Simulation summary

Q: What does PBEsol+D3 give for a two-dimensional crystal of Sb2S3 (in-plane εxx = εyy = -1%)?
A: The minimum optical phonon frequency ω_min at the Γ point (imaginary modes negative) is 60.47 cm^-1.

Task: estimate the GGA-PBE result for trigonal BaSrReSnO6 (P3m1).
Answer: density ρ 4.943 g/cm3, mean nearest-neighbour (NN) spacing 2.110 Å, lattice constant a 5.861 Å, unit-cell edge length c 7.066 Å and mean Re-site bond distance (CN = 6) 1.960 Å

Q: What does r²SCAN give for MgLuIn3Tl3 (P-4m2) (-0.5% biaxial strain in the (001) plane)?
A: The density of states within about 0.2 eV of the Fermi energy is 0.461 states/eV per atom.

Task: estimate the Buckingham (force field) result for brookite TiO2 (Pbca) (+1.6% biaxial strain in the (010) plane).
Answer: E_strained − E_unstrained 3.223 meV atom⁻¹ and average in-plane stress (tensile positive) 3.077 GPa

Task: estimate the GGA-PBE result for monoclinic GaSbTe3 (Cc).
Answer: density ρ 5.295 g/cm3, mean nearest-neighbour (NN) spacing 2.706 Å, lattice constant a 11.97 Å, cell length b 8.001 Å, unit-cell edge length c 7.841 Å and lattice angle β of the conventional cell 106.4 °

Task: estimate the GGA-PBE result for NaBeAs (P63/mmc) (started as P63mc).
Answer: energy relative to the P63/mmc phase -0.06 meV atom⁻¹

Q: What does GGA-PBEsol give for hexagonal ReFeAs (P-62m) (at 7.5 GPa)?
A: The total magnetic moment per atom is 0.1 Bohr magnetons per atom.

In experiments on Ge (Fd-3m), the highest zone-centre phonon is 300 cm⁻¹ (at room temperature, by Raman spectroscopy, on intrinsic Ge).
Task: estimate the GGA-PBE result for ST12 Ge (+2.4% axial strain in the [110] direction) (remark: without LO-TO splitting).
Answer: top zone-centre optical mode 266 cm^-1